Computed values

Within PBE, AuInS3 in Cc is found to have a mean atomic volume of 25 Å³/atom.
Neutral As on the Ti site in Ti2BaAs2O in P4/mmm (24-atom supercell) was studied in PBEsol, where its density of states N(E) averaged over approximately E_F ± 0.4 eV equals 0.543 states/eV per atom.
The (100) surface of SiGeO4 in P21 (13.0 Å film) was studied in PBEsol, where its VBM depth below vacuum equals 7.0 eV.
ZrHgS3 in R-3c was studied in PET-MAD-S 1.6 (machine-learned potential), where its formation enthalpy equals -1.1 eV/atom.
Within PBEsol, Sr4AlGa3Ge4 in P-6m2 is found to have a density of states N(E) averaged over approximately E_F ± 0.4 eV of 0.402 states/eV per atom and a frequency of the highest optical mode at Γ in the computed cell of 346.6 1/cm.
A neutral P interstitial in wurtzite aluminum phosphide (36-atom supercell) was studied in PBEsol (remark: doubtful), where its computed width of the largest electronic gap close to E_F equals 0.753 eV. As measured, undoped AlP (zincblende, F-43m) has a band gap of 2.45 eV (298 K, indirect).
Within LAK, ordered TiTa0.5Nb0.5O4 in Immm is found to have a density of states N(E) averaged over approximately E_F ± 0.4 eV of 0.346 states/eV per atom, a spin polarisation near the Fermi level of 78.70 % and a maximum local spin moment of 0.728 Bohr magnetons.
Neutral C on the Co site in CoC2N2S2 in C2/m (28-atom supercell) was studied in rev-vdW-DF2 (remark: doubtful), where its M_tot per cell equals 3 Bohr magnetons and its maximum local spin moment equals 0.877 Bohr magnetons.
Within r2SCAN, a neutral Si vacancy (4-fold site) in Si2CGe in P63mc (32-atom supercell, elemental reference states) (remark: doubtful: it includes the strain energy of another functional's geometry) is found to have a defect formation energy of 0.0 eV.
A neutral S vacancy (site 3 of 4) in ordered SnS1.25Se0.5Te0.25 in Cm (24-atom supercell, elemental reference states) was studied in PBE, where its defect formation energy equals 0.9 eV.
Within LDA, a neutral Zn vacancy in ZnTe (zinc telluride) in I-4m2 (Te-rich chemical potentials, 32 atoms per supercell, biaxial ε_∥ = -1% in (001)) (remark: doubtful: it includes the strain energy of another functional's geometry) is found to have a defect formation energy of 1.5 eV.
Within PBE+D3(BJ), the (0001) surface of corundum-type gallium oxide (4.5 Å thick) (remark: doubtful: it includes the strain energy of another functional's geometry) is found to have an E_surf of 1.3 J/m².
The (001) surface of CrB-type CaSi in Cmcm (9.7 Å film) was studied in PBEsol, where its work function Φ equals 3.5 eV.
Within PBE, the (11-20) surface of 9R-zinc sulfide (3.7 Å thick) is found to have a VBM depth below vacuum of 6.4 eV. As measured, ZnS (phase not stated) has an ionisation energy of 7.5 eV (photothreshold).
Within EAM (force field), tetrataenite (NiFe) is found to have a mean atomic volume of 10 Å³/atom. Measurements on NiFe (P4/mmm) find a volume of 11.49 Å³/atom (diffraction).
The (010) surface of Al2In2N3P in Cm (8.8 Å thick) was studied in PBEsol, where its electron affinity equals 4.5 eV.